Simulation summary

Li3Ni3OF7 (R3m) by PBE+U -> lattice parameter along the a axis 6.007 Å, c-axis lattice parameter 14.54 Å
Cu7Zn (P2/m) by AM05 -> DOS at EF 0.277 states/eV per atom
ordered Si0.5Ge0.5 (I-4m2) by DFT-PBE -> bulk modulus B0 73 GPa
AuIn3 (C2/m), (001) in-plane biaxial strain of -1.5% by PW91 (remark: doubtful) -> mean carrier speed at the Fermi energy 9.638 10⁵ m/s, energy relative to the unstrained structure 1.515 meV atom⁻¹
Cd3Hg3S5Se (P3m1) by Stillinger-Weber (force field) -> mean atomic volume 25.5 Å3/atom
Ba6Mn5O15 (R3) by PBE+U -> mean atomic volume 14.9 Å3/atom
InO4ScZn (R3m), -1.6% [11-20] uniaxial strain by DFT (LDA) -> computed band gap 1.78 eV
ordered Zn2Sb0.5As0.5 (P4mm) by DFT-PBE -> mean atomic volume 19.7 Å3/atom
matlockite (PbFCl) (P4/nmm), at 2 GPa by AM05 -> effective mass of electrons 0.41 m_e
calcium carbodiimide (CaCN2) (R-3m), under +1.5% shear between [0001] and [1-100] by DFT-PBE (remark: without LO-TO splitting) -> highest optical phonon frequency at Γ 2050 1/cm [lab value: unstrained CaCN2 (R-3m): highest zone-centre phonon 2031 cm⁻¹ (powder, IR absorption)]
hexagonal InFeO3 (P63/mmc) by PW91 -> magnetic moment 0.93 Bohr magnetons per atom
carbon (C), nanosheet, strained +0.8% along both in-plane axes by SCC-DFTB+LJ (tight binding) -> energy relative to the unstrained structure 5.716 meV atom⁻¹, mean in-plane 2D stress (positive = tensile) 4.227 N/m
AgCl2Na (P4/mmm) by SevenNet-l3i5 (machine-learned potential) -> mean atomic volume 22.5 Å3/atom
Sc3AlO6 (R-3) by DFT-PBEsol (remark: doubtful: it includes the strain energy of another functional's geometry) -> ΔHf -3.45 eV per atom
ordered Sn0.25Ge0.75 (R3m) by r²SCAN+D3(BJ) -> computed band gap 0.00 eV
ordered MgS0.5Se0.5 (R3m) by DFT (LDA) -> mean atomic volume 23.6 Å3/atom
Se6SnTa3 (P6_3/mcm) by MACE-MPA-0 (machine-learned potential) -> bulk modulus B0 58 GPa
cadmium metastannate (CdSnO3) (C2/m) by DFT-PBE -> effective mass of electrons 0.12 m_e
Co6Ge6Ti (P6/mmm), -4.5% (0001) biaxial strain, out-of-plane dimension fixed by MACE-MPA-0 (machine-learned potential) -> energy relative to the unstrained structure 79.38 meV atom⁻¹, mean in-plane stress σ∥ (positive = tensile) -23.56 GPa
lanthanum silver oxysulfide (LaAgOS) (P3m1), (0001) in-plane biaxial strain of +0.8% by DFT-PBE (remark: without LO-TO splitting) -> highest optical phonon frequency at Γ 252 1/cm
Co2RuSi6 (Immm) by DFT-PBE -> density of states within about 0.2 eV of the Fermi energy 0.470 states/eV per atom
1T-HfS2 (P-3m1), +2% uniaxial strain along [1-100], other dimensions held by PBE+D3(BJ) -> orientationally averaged effective hole mass (harmonic average) 0.682 m_e, energy relative to the unstrained structure 3.763 meV atom⁻¹, uniaxial stress (tension positive) 2.756 GPa
ordered Hf0.5Zr0.5Cl3 (P312), 1.5 GPa by PBE+D3(BJ) -> density of states within about 0.2 eV of the Fermi energy 0.784 states/eV per atom
hexagonal titanium diboride by SevenNet-l3i5 (machine-learned potential) -> ΔHf -1.08 eV per atom [lab value: formation enthalpy -305 kJ/mol (hexagonal)]